DFT results

tetragonal intermetallic Mg3Nb15Sn2 [P-4m2, no. 115] by DFT-r2SCAN → average volume per atom 18.5 Å³/atom
monoclinic yttrium gallium germanide Y2Ga4Ge3 [Cm, no. 8], no spin by DFT-r2SCAN → average volume per atom 20.2 Å³/atom
orthorhombic barium manganese sulfide BaMn3S4 [Pbcm, no. 57] by DFT-r2SCAN → average volume per atom 25.4 Å³/atom
HfGeAs2 [P21/m] by r2SCAN+rVV10 → average volume per atom 18.7 Å³/atom
monoclinic titanium beryllium boride Ti4BeB2 [P2_1/c, no. 14] by DFT-r2SCAN → average volume per atom 12.3 Å³/atom
orthorhombic hafnium boride Hf3B [Pnma, no. 62] by DFT-r2SCAN → average volume per atom 17.7 Å³/atom
Ba2YGaTe5 [Cmc21] by DFT-r2SCAN → average volume per atom 36.3 Å³/atom [measured: volume 34.73 Å³/atom (153 K, diffraction)]
Hf2SnO6 [P21/c] by r2SCAN+rVV10 → average volume per atom 11.7 Å³/atom
tetragonal tungsten ruthenium silicide W2RuSi3 [P4mm, no. 99] by DFT-r2SCAN → average volume per atom 13.6 Å³/atom
orthorhombic lanthanum hafnium oxide LaHfO [Pmma, no. 51] by DFT-r2SCAN → average volume per atom 18.9 Å³/atom
InTiO3 [Pbca] by r2SCAN+U → average volume per atom 13.4 Å³/atom
hexagonal intermetallic YCo2Cu3 [P6/mmm, no. 191] by DFT-r2SCAN → average volume per atom 14.2 Å³/atom